DFT results

alpha-FeBiO3, neutral vacant Bi site, simulation box of 30 atoms
functional: DFT (r2SCAN)
computed maximum bandgap in the neighbourhood of the Fermi energy: 0.569 eV
computed energy gap between occupied and unoccupied states: 0.000 eV

TaFeBa2O6 [P4/mmm]
functional: hybrid DFT (HSE06)
maximum spin magnetic moment on a single atom: 4.232 Bohr magnetons

BaSi2 [P6/mmm], (11-20)-oriented surface, t_film = 16.4 Å
functional: PBE+D3(BJ)
electron work function: 3.12 eV

FeB-type TiSi, (001)-oriented surface, t_film = 9.9 Å
functional: DFT (PBE)
D(E) averaged from about 0.2 eV below to about 0.2 eV above E_F: 0.847 states/eV per atom

Al2Mg3Si3N8 [Pm]
functional: DFT (LDA)
ΔH_f: -1.41 eV per atom

GaSb, (100) film, about 11 Å thick, with As for the outermost Sb
functional: DFT (LDA)
electron work function: 4.92 eV

cubic AlAs, (110)-oriented surface, t_film = 4.0 Å
functional: DFT (PBEsol)
EA: 3.81 eV
experimental value: AlAs (F-43m): electron affinity 3.5 eV (approximate value)

CdCl2 [P-4m2], sheet, 3 layers
functional: r2SCAN+D3(BJ)
effective mass of electrons: 0.43 mₑ

4H-SnS2 [P63mc], sheet, 1 layer
functional: PBE+D3(BJ)
average distance from each atom to its closest neighbor: 2.584 Å
vertical distance between the top and bottom atoms: 2.970 Å
a-axis length: 3.662 Å

Cd4CsAs3 [R-3m], (11-20)-oriented surface, t_film = 11.2 Å
functional: DFT (PBEsol)
surface energy σ: 0.39 J/m^2

rhombohedral NbLiO3 [R3c]
functional: DFT (PBE)
a-axis length: 5.186 Å
cell parameter along the c axis: 14.00 Å
density ρ: 4.517 g/cm³
average distance from each atom to its closest neighbor: 1.924 Å
average bond length from Nb to its 3 closest atoms: 1.885 Å
experimental value: a = 5.15, c = 13.863 Å (ferroelectric, single crystal, hexagonal axes), density 4700 kg/m³, or 4.7 g/cm³ (single crystal, trigonal 3m)

Cu3Mg3As4 [P-43m], neutral vacant Mg site, vs. pure elements, 40 atoms/cell
functional: DFT (LDA)
remark: doubtful: it includes the strain energy of another functional's geometry
defect formation enthalpy ΔH_f: 1.64 eV

AlSc2 [P63/mmc], (10-10)-oriented surface, t_film = 16.8 Å
functional: DFT (r2SCAN)
average distance from each atom to its closest neighbor: 2.887 Å
slab thickness between the outermost nuclei: 15.66 Å
minimum nearest-neighbour distance: 2.723 Å

TaHfN2 [P-6m2]
functional: DFT (r2SCAN)
remark: doubtful: it includes the strain energy of another functional's geometry
ΔH_f: -1.58 eV per atom

Al2AsSb [R3m], (11-20) surface, 4.2 Å film
functional: DFT (PBE)
average distance from each atom to its closest neighbor: 2.483 Å
slab thickness between the outermost nuclei: 2.936 Å
minimum nearest-neighbour distance: 2.420 Å

ScGe2SbS5 [P3m1], ultrathin sheet, 1 layer thick
functional: hybrid DFT (HSE06)
computed band-gap energy: 1.22 eV

CoIrGeSi [P21]
functional: DFT (PBE)
cell volume per atom: 13.1 Å³ per atom

BiSb3Se3Te3 [Cm]
functional: PBEsol+D3
computed energy gap between occupied and unoccupied states: 0.053 eV

Hf2CrCN2 [P3m1], neutral C-on-N antisite defect (next to 6 Hf), vs. pure elements, 24 atoms/cell
functional: DFT (PBEsol)
defect formation enthalpy ΔH_f: 1.85 eV

CuAu-I-type MnPt, (101)-oriented surface, t_film = 8.9 Å
functional: DFT (PBEsol)
remark: not the ground state
computed band-gap energy: 0.00 eV
experimental value: bulk MnPt (P4/mmm): band gap 0 eV (metallic, no gap)

LiNbO3-type TaLiO3
functional: PET-OMat-S+D3(BJ) (machine-learned potential)
largest normal-mode wavenumber at the simulation cell's Brillouin-zone center: 902.1 cm⁻¹

hexagonal Ta2N [P-31m]
functional: DFT (PBEsol)
D(E) averaged from about 0.4 eV below to about 0.4 eV above E_F: 0.360 states/eV per atom
isotropic shear modulus μ (Hill approximation): 157.1 GPa
aggregate Young's modulus Y (VRH): 402.0 GPa
stiffness matrix element C11: 500.7 GPa
stiffness matrix element C12: 186.5 GPa
stiffness matrix element C13: 216.1 GPa
experimental value: Ta2N (P63/mmc): Young's modulus 350 GPa (as-sputtered, less dense than annealed film, on sapphire, nanoindentation)

r-BN [R3m]
functional: MS2
computed smallest direct gap: 5.193 eV
experimental value: BN (hexagonal (h-BN), P63/mmc): smallest direct gap 6.4 eV (film, 300 K, photocurrent spectroscopy)

GaInN2 [R-3m]
functional: MACE-MPA-0+D3(BJ) (machine-learned potential)
ΔH_f: 0.00 eV per atom

NbVSe4 [Cmmm], (100)-oriented surface, t_film = 8.7 Å
functional: DFT (LDA)
remark: doubtful
net magnetization: 0.21 μ_B/atom

Sc3In2AlN6 [C2/m], (100) surface, 9.5 Å film
functional: DFT (PBEsol)
ionization potential (IP): 4.09 eV

TaN [P-62m], (10-10)-oriented surface, t_film = 16.5 Å
functional: DFT (PBEsol)
surface energy σ: 2.98 J/m^2

W7TaN8 [Pm], neutral vacant W site (site 2 of 7), simulation box of 32 atoms
functional: AM05
D(E) averaged from about 0.4 eV below to about 0.4 eV above E_F: 0.394 states/eV per atom

SiSn [R3m]
functional: DFT (r2SCAN)
D(E) averaged from about 0.4 eV below to about 0.4 eV above E_F: 0.099 states/eV per atom

TiHfGeSi3 [C2], (100)-oriented surface, t_film = 4.3 Å
functional: DFT (r2SCAN)
D(E) averaged from about 0.2 eV below to about 0.2 eV above E_F: 0.458 states/eV per atom

NiRuHf2 [P4/mmm], (110)-oriented surface, t_film = 9.1 Å
functional: DFT (PBEsol)
electron work function: 3.82 eV

Cu3Sc [I4/mmm], (100)-oriented surface, t_film = 5.9 Å
functional: DFT (PBE)
computed band-gap energy: 0.00 eV